First-principles data

[r2SCAN] PdPtAl4 in P4/mmm: bulk modulus K = 130 GPa
[r2SCAN+rVV10] barium platinum germanide Ba2Pt3Ge3 in P63/mcm: bulk modulus K = 74 GPa
[PBEsol] Hf4ReZn3 in Pmmm: bulk modulus K = 141 GPa
[r2SCAN] NdThGeTaO8 in C2: bulk modulus K = 164 GPa
[r2SCAN] LiAgHgGeS4 in Pc: bulk modulus K = 48 GPa
[r2SCAN] TlGa5(OH)6F12 in P-1: bulk modulus K = 52 GPa
[r2SCAN] BaThNb4Si4C2 in P4/mmm: bulk modulus K = 137 GPa
[r2SCAN] Sc4Ta2C5 in P-3m1: bulk modulus K = 164 GPa
[PBEsol] AlB2-type MgB2 in P6/mmm: bulk modulus K = 152 GPa; vs experimental value: bulk modulus 143.9 GPa (ceramic, resonant ultrasound spectroscopy)
[r2SCAN] Ta48CrSi15 in P1: bulk modulus K = 213 GPa
[r2SCAN] intermetallic Fe3NiAl4 in P4/mmm: bulk modulus K = 127 GPa
[r2SCAN+rVV10] Sr12Ca4BiAs3Te10 in R3m: bulk modulus K = 37 GPa